DFT results

When Ca4AsSe2Cl (I4/mmm) is calculated with DD-r2SCANH, the calculated Eg^dir is 2.724 eV. When cubic CaAlF6 (Fm-3m, No. 225) is calculated with LDA (remark: without LO-TO splitting), the highest Γ-point phonon frequency is 641 cm^-1. We ran HISS on rhombohedral ordered AlAs0.6Sb0.4 (R3m, No. 160) (on the lattice of Ga5As3Sb2) and found that its calculated bandgap energy is 1.62 eV. When Cs2CaCl4 (I4/mmm) is calculated with PBEsol, the calculated bandgap energy is 5.14 eV. We ran r2SCAN on rhombohedral ordered AlP0.2Sb0.8 (R3m, No. 160) (at 3 GPa) and found that its lowest zone-center optical phonon frequency (negative if imaginary) is 40.01 cm^-1, its lattice thermal conductivity (κxx + κyy + κzz)/3 at 300 K is 27.30 W m⁻¹ K⁻¹, its in-plane (⊥ c) lattice thermal conductivity at 300 K is 29.64 W m⁻¹ K⁻¹ and its average lattice thermal conductivity of the isotopically pure crystal at 300 K is 27.75 W m⁻¹ K⁻¹. When tetragonal MnZnTe2 (P-4m2, No. 115) is calculated with HSE06, the highest spin moment of any atom is 4.337 μ_B. When Sr2Zn3NiSi4N2 (C222) is calculated with PET-OMat-S (machine-learned potential), the volume is 16.7 Å3/atom. When monoclinic ZnBr3 (C2, No. 5) is calculated with WC, the lowest zone-center optical phonon frequency (negative if imaginary) is 30.05 cm^-1. When chalcopyrite GaAs0.5P0.5 is calculated with SOGGA, the ΔHf is -0.32 eV atom⁻¹. We ran r2SCAN on cubic Ti3Te (Pm-3m, No. 221) and found that its volume is 17.6 Å3/atom. When trigonal barium digermanide (P-3m1, No. 164) is calculated with LDA, the near-Fermi-level density of states (DOS, window half-width ≈ 0.2 eV) is 0.107 states/eV per atom. When orthorhombic AlNi (Cmmm, No. 65) is calculated with LDA, the near-Fermi-level density of states (DOS, window half-width ≈ 0.4 eV) is 0.402 states/eV per atom. We ran SevenNet-0 (machine-learned potential) on Sn3NbGa2N2 (P3m1) and found that its volume is 19.6 Å3/atom. When WMoRhAl9 (P312) is calculated with PBEsol, the second-order elastic constant C33 is 271.9 GPa, the second-order elastic constant C44 is 93.12 GPa, the Poisson's ratio (Hill) is 0.264, the speed of sound (longitudinal, polycrystalline) is 6.570 km/s, the aggregate shear-wave velocity VS is 3.719 km/s and the θD from the mean sound velocity is 500.6 K. We ran GFN1-xTB (tight binding) on rhombohedral B5PAs3Sb (R3m, No. 160) and found that its K0 is 151 GPa. When orthorhombic AgAlSTe (I2_12_12_1, No. 24) is calculated with PBEsol, the calculated Eg^dir is 1.067 eV. We ran PBEsol on EuPdGe3 (I4mm) (remark: without LO-TO splitting) and found that its highest Γ-point phonon frequency is 237 cm^-1. When rhombohedral Ge2AlTaO6 (R-3m, No. 166) is calculated with HSE06, the volume is 11.9 Å3/atom. When Y6As2PSb3 (C2/m) is calculated with HSE06, the volume is 26.7 Å3/atom. Experiment gives TiFe2Sn (Fm-3m) a volume of 13.96 Å³/atom (diffraction). We ran HSE06 on Heusler TiFe2Sn (Fm-3m, No. 225) and found that its volume is 13.3 Å3/atom. When monoclinic ordered Zr0.5Ti0.5Se0.75S1.25 (Cm, No. 8) is calculated with HSE06+D3(BJ), the ΔHf is -1.58 eV atom⁻¹. We ran PBEsol on orthorhombic ordered CaSn2Se0.5S2.5 (Cmmm, No. 65) and found that its highest Γ-point phonon frequency of the simulation cell is 223.7 cm^-1. We ran PBEsol on monoclinic ordered RhAsSe0.5S0.5 (P2_1, No. 4) and found that its ΔHf is -0.66 eV atom⁻¹. We ran PET-MAD-S 1.6+D3(BJ) (machine-learned potential) on tetragonal Bi2OS2 (P4/nmm, No. 129) (remark: without LO-TO splitting) and found that its highest Γ-point phonon frequency is 475 cm^-1.